Simulation summary

According to r²SCAN, LaPt$_4$Sn$_{12}$ (space group Im$\bar{3}$) has a ΔH$_f$ of -0.45 eV per atom.

At the r²SCAN level, ZnCl$_2$ (space group I4$_1$/amd) shows a computed energy gap of 4.30 eV.

At the PBE level, Mo$_6$Co$_7$ (space group R$\bar{3}$m) shows an average volume per atom of 12.7 Å³ per atom. As measured, it has a volume of 12.90 Å³/atom (diffraction).

At the r²SCAN+U+rVV10 level, KMnF$_4$ (space group P$\bar{1}$) shows a max. atomic moment of 3.27 μ_B, a spontaneous magnetization of 0.00 T and a lowest energy among non-FM spin configurations, referenced to FM of -7 meV per magnetic atom. In experiments on KMnF4 (phase not stated), the ordered moment is 2.83 μB (for Mn, 1.5 K, neutron powder diffraction).

According to r²SCAN, SrGeN$_2$ (space group P2$_1$/c) has a computed energy gap of 3.21 eV.

According to r²SCAN, Ba$_5$Ir$_5$Ga (space group Amm2) has a computed energy gap of 0.00 eV.

According to r²SCAN, Lu$_3$CuZn$_2$In$_3$H (space group P$\bar{6}$) (non-spin-polarized) has an average volume per atom of 18.5 Å³ per atom.

According to r²SCAN+rVV10, Ag$_2$LuBiS$_4$ (space group R$\bar{3}$m) has a magnetic moment per atom of 0.00 Bohr magnetons per atom.

According to an optimally tuned hybrid with spin-orbit coupling, K$_2$AgAsSe$_4$ (space group I$\bar{4}$2m) has a computed energy gap of 1.99 eV.

According to PBE, Mg2PtCuIn2 (space group C2) has a ΔH$_f$ of -0.35 eV per atom.

According to r²SCAN+U, V$_2$O$_3$(OH) (space group Pmc2$_1$) has a max. atomic moment of 1.44 μ_B, a spontaneous magnetization of 0.52 T and a lowest energy among non-FM spin configurations, referenced to FM of 7 meV per magnetic atom.

According to PBE, ferruccite (NaBF$_4$) (space group Cmcm) has a ρ$_{calc}$ of 2.37 g/cm3, an energy above the convex hull of competing phases of -171 meV atom⁻¹ and a crystal binding energy relative to isolated atoms of 4.95 eV per atom. In the lab, it shows a density of 2.47 g/cm³ (293.15 K).

According to PBE, FeSc(BO$_3$)$_2$ (space group R$\bar{3}$) has an average volume per atom of 9.8 Å³ per atom.

At the r²SCAN+rVV10 level, CaSnBr$_4$ (space group P2$_1$/m) shows an average volume per atom of 29.0 Å³ per atom.

According to r²SCAN, WCoSi (space group Ama2) has a magnetic moment per atom of 0.00 Bohr magnetons per atom.

According to r²SCAN+rVV10, Nd$_3$Cu$_3$As$_4$ (space group I$\bar{4}$3d) has an average volume per atom of 19.8 Å³ per atom.

According to r²SCAN, EuHBr (space group P4/nmm) has a ΔH$_f$ of -1.56 eV per atom.

According to r²SCAN+U, Al$_3$VO$_6$ (space group R32) has an average volume per atom of 8.9 Å³ per atom.

At the PBE level, UHgP (space group P6$_3$/mmc) shows a magnetic moment per atom of 0.94 Bohr magnetons per atom.

At the PBE level, RbLiCrO$_4$ (space group P6$_3$) shows a ΔH$_f$ of -2.07 eV per atom.

According to r²SCAN+U, FeSnF$_4$ (space group I4) (remark: the magnetic order is undecided) has a magnetic moment per atom of 0.67 Bohr magnetons per atom.

At the r²SCAN level, CuFeO$_3$ (space group Imm2) shows a ΔH$_f$ of -0.73 eV per atom.

At the r²SCAN level, ilmenite-type MgMnO$_3$ shows a ΔH$_f$ of -2.46 eV per atom.

At the r²SCAN level, EuBe$_2$P$_2$ (space group P$\bar{3}$m1) shows a max. atomic moment of 6.75 μ_B, a spontaneous magnetization of 0.98 T, a magnitude of the spin polarization at the Fermi level of 100 % and a lowest energy among non-FM spin configurations, referenced to FM of 9 meV per magnetic atom.